Simulation summary

HSE06 predicts that HfAl2F8 (C2/m) (+2% biaxial strain in the (010) plane, other dimensions held) has a calculated minimum vertical band gap of 4.051 eV, a harmonic mean of the directional hole effective masses of 1.911 m₀, an energy difference ΔE with respect to the unstrained lattice of 4.472 meV per atom and an avg. in-plane stress (+ = tension) of 3.039 GPa. PET-OMat-S (machine-learned potential) gives A15 Nb3Si (Pm-3n, cubic) (ε_biax = -2.25% in the (001) plane) a V/N of 16 Å3/atom. In the lab, unstrained Nb3Si (Pm-3m) shows a volume of 18.79 Å³/atom (diffraction).